- monoclinic ZrMo2O8 (zirconium molybdate) (C2/c, no. 15): r2SCAN+rVV10 volume 12.9 Å³/atom; vs observed: volume 13.00 Å³/atom (diffraction)
- tetragonal BaAg8Al4 (I4/mmm, no. 139): r²SCAN volume 18.8 Å³/atom
- orthorhombic AgScSe2 (P212121, no. 19): r2SCANh volume 22.3 Å³/atom
- tetragonal Zr3Si2 (P4/mbm, no. 127): rev-vdW-DF2 volume 18.5 Å³/atom
- cubic Nb9Mo7 (Pm-3m, no. 221): r²SCAN volume 16.8 Å³/atom
- Sc4Pt3Ga (R-3m): r²SCAN volume 18.0 Å³/atom
- orthorhombic La4O4Se2S (Amm2, no. 38): r²SCAN volume 20.7 Å³/atom
- Y6ZrO12 (R-3): r²SCAN volume 13.8 Å³/atom
- orthorhombic Cs2Ag2HfS4 (C222, no. 21): r2SCAN+rVV10 volume 28.5 Å³/atom
- tetragonal Ca2LaAgF8 (I4/mmm, no. 139): r²SCAN volume 14.6 Å³/atom
- tetragonal Na5CoO2Se (P4/mmm, no. 123): r2SCAN+rVV10 volume 18.8 Å³/atom
- B1 scandium monosulfide: r²SCAN volume 17.7 Å³/atom; vs observed: volume 17.23 Å³/atom (diffraction)
- tetragonal Zr2Ir2In (P4/mbm, no. 127): r²SCAN volume 19.0 Å³/atom
- orthorhombic ordered FeGa0.25Al0.75 (Pmmm, no. 47): r²SCAN volume 12.8 Å³/atom
- orthorhombic V4W3Al (Pmmm, no. 47): r²SCAN volume 14.4 Å³/atom
- hibonite (calcium hexaaluminate): r2SCAN0 volume 9.0 Å³/atom